Simulation summary

[GGA-PBEsol] tetragonal Ge2In in I4/mmm, no. 139: DOS within ~0.2 eV of E_F = 0.444 states/eV per atom, avg. Fermi velocity v_F = 11.58 10⁵ m/s
[r2SCAN+D3(BJ)] monoclinic C7H10O5 in P21, no. 4: computed direct gap E_g,dir = 5.116 eV
[GGA-PBEsol] Ba3ScPt4 in P4/mmm: computed energy band gap = 0.0 eV
[PET-OMat-S (machine-learned potential)] Ag5In2 in P-1: mean atomic volume = 19 Å^3/atom
[r2SCAN+D3(BJ)] orthorhombic benzene (C6H6), +2.25% (010) biaxial strain, out-of-plane dimension fixed: mean NN distance = 1.084 Å, minimum first-shell distance around H = 1.083 Å, maximum first-shell H–neighbour separation r_max = 1.084 Å
[GGA-PBEsol] tetragonal FePt2Zn in P4/mmm, no. 123, +2.4% (001) biaxial strain: lattice strain Δd/d_0 of the (001) planes = -2.959 %
[HSE06 hybrid DFT] tetragonal BiNb2SbTi2 in I4mm, no. 107 (remark: without LO-TO splitting): highest optical phonon frequency at Γ = 293 1/cm
[MACE-MPA-0 (machine-learned potential)] tetragonal Mn4NiTa5 in P4/mmm, no. 123: elastic constant C44 = 84.93 GPa, Poisson's ratio (Voigt–Reuss–Hill average) = 0.329, polycrystalline longitudinal sound velocity = 5.053 km s⁻¹, transverse acoustic velocity v_T in polycrystalline form = 2.552 km s⁻¹, Debye temperature Θ_D from the average sound velocity = 350.6 K
[PET-OMat-S (machine-learned potential)] TaRhNiZn in I-4m2: elastic constant C44 = 89.14 GPa, Poisson's ratio (Voigt–Reuss–Hill average) = 0.351
[DFT-LDA] Pb5CdSe3S3 in P4/mmm: computed energy band gap = 0.0 eV
[HSE06+BSE] orthorhombic Cl3F in Cmc21, no. 36: binding energy of the lowest Q = 0 exciton = 3.550 eV, E_opt (first bright exciton) = 3.034 eV
[GGA-PBEsol] cubic Fe3Se4 in Fd-3m, no. 227 (remark: not the ground state): mean atomic volume = 17 Å^3/atom [measured: Fe3Se4 (C2/m): volume 17.70 Å³/atom (diffraction)]